First-principles data

- LiNbO3 (lithium metaniobate) [C2/m], [010] axis strained uniaxially by -1.6%: PET-OMat-S (machine-learned potential) V/N 12.8 Å3/atom; vs expt.: unstrained LiNbO3 (R3c): volume 10.62 Å³/atom (300 K, diffraction)
- NbO2SeSr [P4/mmm]: MACE-MPA-0 (machine-learned potential) V/N 17.7 Å3/atom
- layered perovskite Sr2MoO4 [I4/mmm], +1.6% biaxial strain in the (100) plane: SevenNet-l3i5 (machine-learned potential) V/N 15.3 Å3/atom
- Ge2NiTm [Immm]: DFT (PBE) V/N 17.4 Å3/atom
- alpha-disodium disulfide, (0001)-plane biaxial strain: +1%: DFT (PBE) V/N 23.2 Å3/atom; vs expt.: unstrained NaS (R-3m): volume 26.23 Å³/atom (diffraction)
- cubic mercury(II) telluride [F-43m]: Stillinger-Weber (force field) V/N 33.7 Å3/atom; vs expt.: volume 34.01 Å³/atom (diffraction)
- NaBiS2 (sodium bismuth disulfide) [R-3m], [11-20] axis strained uniaxially by +2%: DFT (PBEsol) V/N 23.7 Å3/atom
- BrNZn2 [Pnma], (100)-plane biaxial strain: +1.2%: DFT (PBE) V/N 19.1 Å3/atom
- cubic strontium tin oxide: DFT (PBEsol) V/N 13.9 Å3/atom; vs expt.: SrSnO3 (Pnma): volume 13.13 Å³/atom (diffraction)
- MnTe (manganese monotelluride) [P63/mmc], [11-20] axis strained uniaxially by +2%: MACE-MPA-0 (machine-learned potential) (remark: not the ground state) V/N 24.0 Å3/atom; vs expt.: unstrained MnTe (Fm-3m): volume 26.73 Å³/atom (diffraction)
- ordered InP0.25As0.75 [P-43m]: r2SCAN meta-GGA V/N 27.8 Å3/atom
- MgSn2ZnO4 [P4/nmm], at 2 GPa: MACE-MPA-0+D3(BJ) (machine-learned potential) V/N 14.2 Å3/atom
- NiSi2Ti [P4/mmm], (001)-plane biaxial strain: +3%: DFT (PBEsol) V/N 12.9 Å3/atom
- ordered Ge0.875Sn0.125 [P3m1], (0001)-plane biaxial strain: +1.5%: GFN1-xTB (tight binding) V/N 25.7 Å3/atom
- CGe5Si5Sn [Pm], [100] axis strained uniaxially by +1%: r2SCAN meta-GGA V/N 20.5 Å3/atom
- InB7N8 [Cmm2], at 2 GPa: rev-vdW-DF2 V/N 9.3 Å3/atom
- CoGeNiSi [Pmc21], [010] axis strained uniaxially by -0.75%: PET-OMat-S (machine-learned potential) V/N 12.7 Å3/atom
- ordered Mg0.2Zn0.8S0.2Se0.8 [Imm2]: PET-MAD-S 1.6+D3(BJ) (machine-learned potential) V/N 22.3 Å3/atom
- SrPtAs [P63/mmc], -2.4% uniaxial strain along [1-100]: r2SCAN meta-GGA V/N 23.6 Å3/atom
- Cd5S6Zn [P3m1], (0001)-plane biaxial strain: -0.5%: Stillinger-Weber (force field) V/N 23.7 Å3/atom
- AlGaNP [Pmm2], [100] axis strained uniaxially by +1%: MACE-MPA-0 (machine-learned potential) V/N 15.4 Å3/atom
- CrMoSe6 [Pm], at p = 3 GPa: rVV10 V/N 25.4 Å3/atom
- FeMn3Ni12 [P4/mmm]: PET-OMat-S (machine-learned potential) V/N 11.2 Å3/atom
- AlGa2In3Sb6 [Cm]: r2SCAN+D3(BJ) V/N 31.5 Å3/atom